Calculated properties

Calculations on P_O (next to 2 Zr) in ordered PbZr0.5Ti0.5O3 in Pmm2, orthorhombic (doped with 8.33% phosphorus) with PW91 (remark: doubtful) yield a total magnetic moment per cell of 0.958 μ_B.
With WC, we obtain for a (0001) slab of Ti (approximately 9 Å thick, with Nb on the outermost Ti sites) a N(E) within ~0.2 eV of E_F of 1.880 states/eV per atom.
With PBE+D3(BJ), we obtain for Bi_S (site 2 of 2) in InS in R3m, rhombohedral (sublattice concentration 1/14) a unit-cell parameter a of 3.942 Å, a lattice constant c of 24.10 Å, an average of the 3 shortest interatomic distances from the doping site of 2.838 Å and a relative change in volume per atom of 3.246 %.
With LDA, we obtain for beta-InSe a calculated electronic band gap of 0.2 eV. In experiments on InSe (P63/mmc), the band gap is 1.34 eV (12 K, photoluminescence).
With HSE06, we obtain for monoclinic InO4Ta a calculated width of the largest electronic gap close to E_F of 5.099 eV and a calculated HOMO-LUMO energy gap ΔE_HL of 5.099 eV.
With PBE, we obtain for the (0001) face of Ag3Au in P63/mmc, hexagonal (9.6 Å thick layer) (remark: doubtful) a N(E) within ~0.2 eV of E_F of 0.207 states/eV per atom.
Calculations on CuBS2 in I-42d with HSE06 yield a calculated minimum direct energy gap of 2.772 eV. Experimentally, it has a band gap of 3.61 eV (powder, UV-Vis diffuse reflectance).
With r2SCAN, we obtain for Cu_Zn (site 1 of 2) in CdTe3Zn2 in P3m1, trigonal (sublattice concentration 1/8) a ΔE_sub of 1.3 eV.
With PBE, we obtain for a neutral Y vacancy in YMgBiSb in P4/nmm (32-atom cell, from the pure elements) an energy of formation of 1.2 eV.
Calculations on Si_Sb (site 1 of 2) in GeSb2Te4 in R3m, rhombohedral (sublattice concentration 1/8) with LDA yield a calculated HOMO-LUMO energy gap ΔE_HL of 0.000 eV.
With r2SCAN, we obtain for P4ThY in Pmn21, orthorhombic a volume of 21 A^3/atom.
Calculations on ordered Ta0.25Nb0.75N in Imm2, orthorhombic with r2SCAN yield a N(E) within ~0.2 eV of E_F of 0.171 states/eV per atom.
With PBEsol, we obtain for PtNiCu2 in Pmm2 a formation energy from the elements of -0.1 eV/atom.
Calculations on the (110) face of AlMoTi2 in Fm-3m, cubic (4.4 Å thick layer) with PBE yield a N(E) within ~0.2 eV of E_F of 1.569 states/eV per atom.
Calculations on the (11-20) face of Ge4SiSn in P3m1, trigonal (8.3-Å-thick slab passivated with hydrogen) with HSE06 yield an IP of 4.9 eV.
With PBEsol, we obtain for the (11-20) face of delafossite AgAlO2 in R-3m, rhombohedral (4.3 Å thick layer) a surface formation energy of 1.5 J/m2.